First-principles data

formula & space group & system & method & remark & result & experimental value \\
\hline
Al₄NiLaGe₂ & R-3m, No. 166 & (0001) in-plane biaxial strain of +1% & vdW-DF-C09 & - & electronic density of states near the Fermi level (within about 0.2 eV) 0.241 states/eV per atom & - \\
Li3H3I2ClBr3 & Cm & - & hybrid DFT (HSE06) & - & calculated bandgap 5.10 eV & - \\
Rb2NaScCl6 & Fm-3m & - & TASK & - & 50th-percentile optical transition energy 13.02 eV & - \\
Ga₂ZnSSe₃ & P1, No. 1 & - & MS-B86bl & - & hole effective mass (harmonic mean over directions) 0.386 m_0 & - \\
RuMo₃ & Immm, No. 71 & at the lattice parameters of Nb₃Ru & hybrid DFT (HSE06) & - & electronic density of states near the Fermi level (within about 0.2 eV) 0.734 states/eV per atom; average v_F 5.017 10⁵ m/s & - \\
Al₃Rh₂Ir & P4/mmm, No. 123 & - & PET-OMAD-S (machine-learned potential) & - & lowest q = 0 optical phonon frequency ν_opt (minus sign if imaginary) 101.0 cm-1 & - \\
InGa3Al2P4As2 & Cm & - & DFT (r2SCAN) & - & average electron effective mass 0.13 m_0 & - \\
CdAg5 & P4/mmm & - & DFT (r2SCAN) & - & ρ_0λ along c 9.849 10⁻¹⁶ Ω m² & - \\
MgPdF₆ & R-3, No. 148 & - & DD-RSH-CAM & - & calculated bandgap 7.81 eV & - \\
TiVSiC₃ & P3m1, No. 156 & +3.6% shear deformation between [11-20] and [1-100] & hybrid DFT (HSE06) & - & electronic density of states near the Fermi level (within about 0.2 eV) 0.250 states/eV per atom; strain energy per atom 5.400 meV/atom; τ 4.188 GPa & - \\
Al₂In₃P₂As₃ & R3m, No. 160 & (0001) in-plane biaxial strain of -0.5% & hybrid DFT (HSE06) & - & strain perpendicular to the (0001) plane 0.272 % & - \\
half-Heusler BiMgCu & - & P = 3 GPa & DFT (r2SCAN) & - & electronic density of states near the Fermi level (within about 0.2 eV) 0.143 states/eV per atom & - \\
SnIr₇ & Fm-3m, No. 225 & - & DFT (PBEsol) & - & electron-phonon resistivity at 300 K 9.4 micro-ohm cm & - \\
Ti2RhPtGa2 & P-6m2 & +2.4% biaxial strain in the (0001) plane & BLYP & - & electronic density of states near the Fermi level (within about 0.2 eV) 0.561 states/eV per atom; strain energy per atom 13.87 meV/atom; mean in-plane stress (negative in compression) 5.750 GPa & - \\
BaAu & P63/mmc & - & AM05 & - & electronic density of states near the Fermi level (within about 0.2 eV) 0.609 states/eV per atom; average v_F 4.295 10⁵ m/s & - \\
InBN₂ & P-4m2, No. 115 & - & mBEEF & - & hole effective mass (harmonic mean over directions) 0.369 m_0 & - \\
CsRb2VO4 & I-42m & at 2.5 GPa & HSE06+BSE & - & E_b (lowest direct exciton) 2.911 eV; E_opt (first bright exciton) 3.056 eV & - \\
CuPtMg₄ & I422, No. 97 & - & DFT (r2SCAN) & - & ΔE_f -0.43 eV per atom & - \\
ReW₂ & Cmmm, No. 65 & - & HSEsol & without LO-TO splitting & highest Γ-point phonon frequency 216 cm-1 & - \\
MgAgIn & F-43m & - & DFT (r2SCAN) & - & volume per atom 22.8 A^3/atom & - \\
BaAs₂Sb & C2/m, No. 12 & - & DFT (r2SCAN) & - & hole effective mass (harmonic mean over directions) 0.872 m_0; polycrystalline shear modulus in the Voigt-Reuss-Hill approximation 17.55 GPa; VRH Young's modulus 45.11 GPa; ν (Hill average) 0.285; longitudinal sound speed in the polycrystalline material 3.268 km s⁻¹ & - \\
SrRuRhAs2 & I-4m2 & - & optB88-vdW & without LO-TO splitting & highest Γ-point phonon frequency 255 cm-1 & - \\
SnV₂ & I4/mmm, No. 139 & - & r²SCAN+SOC & - & volume per atom 15.7 A^3/atom & - \\
V₂Rb₂BrCl₅ & Amm2, No. 38 & - & DFT (PBEsol) & not the ground state; doubtful: the cells may be in different spin or electronic states, so their differences needn't come from the stated change & volume per atom 24.9 A^3/atom & - \\
Hg₇S₂Se₂Te₃ & R3m, No. 160 & - & HISS+SOC & - & calculated bandgap 0.00 eV & - \\
Fe3Ge & Pm-3m & -3% uniaxial strain along [111] & DFT (PBEsol) & - & volume per atom 11.3 A^3/atom & unstrained Fe3Ge (P63/mmc): volume 12.21 Å³/atom (diffraction) \\
Zn₂PdBa & R-3m, No. 166 & (0001) in-plane biaxial strain of +3.6% & PET-OMAD-S (machine-learned potential) & - & lowest q = 0 optical phonon frequency ν_opt (minus sign if imaginary) 56.22 cm-1 & - \\
Zn₄SnSe₅ & Imm2, No. 44 & +1% biaxial (001) strain at constant perpendicular cell length & DFT (r2SCAN) & - & mean NN distance 2.506 angstrom; shortest Zn–neighbor distance in the first coordination shell 2.444 angstrom; first-shell Zn bond distance (max.) 2.628 angstrom & - \\
TaTiZnGa & I-4m2 & - & DFT (PBEsol) & without LO-TO splitting & highest Γ-point phonon frequency 271 cm-1 & - \\
Ag₂Pt₅Pd & P2/m, No. 10 & - & EAM (force field) & - & polycrystalline shear modulus in the Voigt-Reuss-Hill approximation 55.35 GPa; VRH Young's modulus 152.4 GPa; highest zone-center phonon frequency of the computed cell 221.6 cm-1; energy relative to the composition-weighted average of Pt₃Ag and Pd₃Ag in their R-3m forms 24.25 meV/atom; ν (Hill average) 0.376; longitudinal sound speed in the polycrystalline material 3.966 km s⁻¹ & - \\
ZnCd₄Te₅ & R3m, No. 160 & - & hybrid DFT (HSE06) & - & ΔE_f -0.59 eV per atom & - \\
LaAlGe (lanthanum aluminum germanide) & I4₁md, No. 109 & - & hybrid DFT (HSE06) & - & ΔE_f -0.83 eV per atom & - \\